First-principles data

Within r²SCAN, neutral antisite Ga on the Sb sublattice (site 2 of 3) in In3GaPSb3 (space group #25) (supercell size: 32 atoms, reference: pure elements) (remark: doubtful: it includes the strain energy of another functional's geometry) is found to have a formation enthalpy of 1.34 eV.
A neutral W-site vacancy (next to 6 S) in tungsten sulfide selenide (space group #187) (supercell of 36 atoms) was studied in HSE06@PBE, where its calculated widest gap in the density of states around E_F equals 0.699 eV and its calculated energy gap between occupied and unoccupied states equals 0.699 eV. When WSeS (P3m1) is measured, the optical gap is 1.84 eV (film, 1 layer, photoluminescence band centre).
The (10-10) surface of 4H-SiC (space group P63mc) (5.3 Å film, hydrogen-capped) was studied in RPBE+D3, where its IP equals 5.05 eV.
A neutral Mo vacancy (next to 6 S) in Mo2S3Se (space group P-3m1) (36-atom cell, from the pure elements) was studied in PBE+D3(BJ), where its formation enthalpy equals 6.76 eV.
Within PET-OMat-S (machine-learned potential), an ultrathin sheet of VReSe2S2 is found to have a mixing energy relative to isostructural VReS4 and VReSe4 sheets of -2.624 meV atom⁻¹.
Within GW (G0W0 from PBE), akimotoite (magnesium metasilicate) is found to have a calculated energy gap of 8.47 eV. In experiments on MgSiO3 (enstatite, Pbca), the band gap is 8.8 eV (300 K, normal-incidence specular reflectance).
Within r²SCAN, an ultrathin sheet of 6R-tantalum(IV) selenide (2 monolayers) is found to have a density of states within about 0.2 eV of the Fermi energy of 0.649 states/eV per atom.
The (110) surface of CdZnTe2 (space group I-42d) (11.1 Å film) was studied in r²SCAN, where its IP equals 5.43 eV.
Hf6CN5 (space group P2/m) was studied in revTPSS, where its density of states within about 0.4 eV of the Fermi energy equals 0.271 states/eV per atom.
Ge2N2O (space group Cmc21) was studied in SevenNet-0 (machine-learned potential), where its E_f equals -0.59 eV/atom.
Al2Ga2MgZnO8 (space group #44) was studied in GGA-PBEsol, where its CBM effective mass equals 0.30 m0.
The (110) surface of Fe3Sn (space group Fm-3m) (8.4 Å film) was studied in r²SCAN, where its calculated energy gap equals 0.00 eV.
In2PAs (space group R-3m) was studied in GGA-PBE, where its lattice parameter a equals 3.965 Å and its c-axis lattice parameter equals 19.84 Å.
The (100) face of ordered KCl0.6Br0.4 (space group #12) (film 6.6 angstroms in thickness) was studied in GGA-PBE, where its calculated energy gap equals 3.24 eV.
Within GGA-PBEsol, substitutional Si on the Ge site (4-fold site) in spinel trigermanium tetranitride (1/12 substitution) is found to have a substitution energy E_sub of -1.71 eV.
The (010) surface of CaMgF4 (space group Cmmm) (7.1 Å film) was studied in PBE+D3 (remark: doubtful: the cell isn't fully relaxed), where its calculated minimum vertical band gap equals 6.031 eV.
Within GGA-PBEsol, the (001) face of intermetallic AgCu6 (space group #12) (film 5.7 angstroms in thickness) is found to have a density of states within about 0.2 eV of the Fermi energy of 0.321 states/eV per atom.
HfZrTi2Si8 (hafnium zirconium titanium silicide) (space group #8) was studied in SevenNet-0 (machine-learned potential), where its bulk elastic modulus equals 130 GPa.
Within r²SCAN, rock salt lead sulphide is found to have a calculated widest gap in the density of states around E_F of 0.555 eV and a calculated energy gap between occupied and unoccupied states of 0.555 eV. When it is measured, the band gap is 0.4 eV (galena).
PdF4 (space group I41md) was studied in GGA-PBEsol, where its V/N equals 12.8 Å3/atom. In the lab, PdF4 (Fdd2) shows a volume of 12.57 Å³/atom (diffraction).
WSi3C4 (space group P3m1) was studied in GGA-PBE, where its c33 equals 506.6 GPa, its c44 equals 110.3 GPa, its ν_H equals 0.227, its polycrystalline longitudinal elastic wave velocity v_l equals 8.387 km s⁻¹, its transverse sound velocity v_t of the polycrystalline aggregate equals 4.983 km s⁻¹ and its Debye temperature Θ_D from the average sound velocity equals 735.8 K.
The (001) face of vanadium(IV) oxide(R) (film 7.0 angstroms in thickness) was studied in GGA-PBEsol, where its density of states within about 0.2 eV of the Fermi energy equals 0.469 states/eV per atom, its degree of spin polarisation around E_F equals 84.27 % and its largest local spin magnetic moment μ_spin equals 0.922 μ_B.
Rb3AgCr2O8 (space group P-3m1) was studied in GGA-PBE, where its V/N equals 18.0 Å3/atom.
Within WC, SrCa2AsBr3 (space group #123) is found to have a CBM effective mass of 0.41 m0.